Al2CuP5Sn2 (space group P21212) by r²SCAN+rVV10 → ρ_calc 3.93 g/cc, energy relative to competing phases 4 meV/atom, cohesive energy (E_coh) 3.99 eV atom⁻¹
Ge4Sb2Sn3Te10Zn11 (space group P3m1) by HSE06 → theoretical bandgap energy 0.00 eV
Mg2NNbO5Ti (space group P-1) by HSE06 → theoretical bandgap energy 4.28 eV
TiNb2O6 (space group P321) by r²SCAN+DMFT at 600 K → relative DMFT spectral weight of the magnetic ions at the poorer gap edge (taken as 0 for no gap or a gap set by a wide band) 0.00 %
KCo2S2 (space group I4/mmm), (105) surface by r2SCAN → surface energy γ 0.49 J m-2
Mo6N2S6Ti (space group R-3) by r2SCAN → net magnetic moment μ 0.00 μB/atom
1T-CoTe2 by r²SCAN+rVV10 → formation enthalpy -0.17 eV atom⁻¹; vs measured: CoTe2 (Pnnm): formation enthalpy -19.5 kcal/mol (measured at 603-723 K, corrected to 298 K with estimated heat capacity change, emf cell)
Fe5Ga (space group Cmmm) by r2SCAN → bulk modulus B 152 GPa
MgO5Ti2 (space group C2/m) by r2SCAN → formation enthalpy -3.16 eV atom⁻¹; vs measured: MgO5Ti2 (Cmcm): formation enthalpy -2509 kJ/mol (298 K, NIST-JANAF thermochemical tables)
TiTcO4 (space group I-4m2) by r²SCAN+U → net magnetic moment μ 0.00 μB/atom
Be2CON2 (space group Pmn21) by r²SCAN+rVV10 → theoretical bandgap energy 0.77 eV
CoF3 (space group Cmmm) by r²SCAN+U → bulk modulus B 118 GPa
CoNiS4 (space group P21/c), double counting: fixed, bands: r2scan, kelvin: 600 by r²SCAN+DMFT at 600 K with a fixed double counting, paramagnetic → Eg (DMFT, paramagnetic) 0.0 eV, largest persistent on-site moment along one axis in the paramagnetic DMFT solution 0.55 Bohr magnetons
BiInO4 (space group P2/c) by r2SCAN → ρ_calc 8.22 g/cc, cohesive energy (E_coh) 3.97 eV atom⁻¹
O'3-NaNiO2 by r²SCAN+U → ρ_calc 4.80 g/cc, energy relative to competing phases -28 meV/atom; vs measured: density 4.72 g/cm³ (monoclinic low-temperature form)
AlTiS3 (space group P-3m1) by r²SCAN+rVV10 → formation enthalpy -1.37 eV atom⁻¹
CrF7O2Tc2 (space group C2/c) by r²SCAN+U → largest atomic magnetic moment 2.38 Bohr magnetons, energy advantage of parallel spin alignment over the best alternative arrangement -223 meV per magnetic atom
Co3N (space group P6322) by r2SCAN → shear modulus G 96 GPa, E-modulus 248 GPa
PbPd9(131) slab (space group Cmmm) by r2SCAN → surface energy γ 1.43 J m-2
Ba3MoOSe4 (space group Pnma) by r2SCAN → net magnetic moment μ 0.00 μB/atom
AlLaS5Si (space group P21/c) by r²SCAN+rVV10 → net magnetic moment μ 0.00 μB/atom
LiCa12Ni5Al2O24 (space group R32) by r2SCAN → cell volume per atom 11.2 Å^3/atom
BLiO8Si3 (space group P1) by r2SCAN → theoretical Eg^dir 6.59 eV
CrGe4 (space group Pmma) by r2SCAN → ρ_calc 5.39 g/cc, energy relative to competing phases 47 meV/atom, cohesive energy (E_coh) 3.76 eV atom⁻¹, Fermi-level density of states 0.05 per eV per atom